DFT results

When the orthorhombic KAu3Sn3 (001) surface (space group No. 59) (9.3 Å film) is calculated with LDA, the electron work function is 4.5 eV.

We ran MACE-MPA-0 (machine-learned potential) on monoclinic SnGe4Si (space group No. 8) and found that its lowest optical phonon frequency at Γ (imaginary shown as negative) is 73.07 cm-1.

We ran r2SCAN on the neutral Sc vacancy (V_{Sc}) (site 4 of 4) in orthorhombic Sc6CoAg2 (space group No. 38) (27-atom cell) (remark: doubtful: the result may have an error that comes from the set-up or the analysis) and found that its mean radial shift ⟨Δr⟩ of the defect's first neighbours (negative if inward) is -0.337 Å.

When Co on the Cu site (Co_{Cu}) in cubic PdCu4Sb (space group No. 216) (1 in 16) is calculated with PBEsol, the density of states within about 0.4 eV of the Fermi energy is 0.500 states/eV per atom, the electron spin polarization in an energy window around EF is -11.46 %, the total magnetization of the cell is 1.088 Bohr magnetons and the maximum local spin moment is 1.045 Bohr magnetons.

When the (001) surface of BaCrO4 (space group Cmcm) (15.9 Å film) is calculated with rVV10, the ionization potential is 6.9 eV.

When the (11-20) surface of Sc3HfC2S2 (space group P3m1) (5.1 Å film) is calculated with r2SCAN, the electron work function is 3.2 eV.

We ran PET-MAD-S 1.6 (machine-learned potential) on tetragonal TaPd8 (space group No. 139) (remark: without LO-TO splitting) and found that its maximum zone-center phonon frequency (no LO-TO splitting) is 203 cm-1.

As measured, Ag2V4O11 (C2/m) has a band gap of 2.1 eV (nanostructure, UV-vis absorption). When S on the O site (S_{O}) (site 2 of 6) in epsilon-Ag2V4O11 (9.09% S) is calculated with DD-RSH-CAM, the calculated maximum bandgap in the neighbourhood of the Fermi energy is 2.596 eV and the calculated energy gap between occupied and unoccupied states is 2.596 eV.

We ran PBEsol on the (110) surface of ScNbRuRh (space group F-43m) (8.9 Å film) and found that its density of states within about 0.2 eV of the Fermi energy is 0.674 states/eV per atom.

We ran r2SCAN on the monoclinic YSbS3 (010) surface (space group No. 11) (6.1 Å film) and found that its surface formation energy is 0.6 J/m2.

We ran OFR2 on the tetragonal AuAgIn4 (101) surface (space group No. 123) (15.1 Å film) (remark: doubtful: it includes the strain energy of another functional's geometry) and found that its surface formation energy is 0.7 J/m2.

We ran MS-B86bl on trigonal NaLiZnTe2 (space group No. 156) (remark: doubtful: it includes the strain energy of another functional's geometry) and found that its formation energy per atom is -0.8 eV atom⁻¹.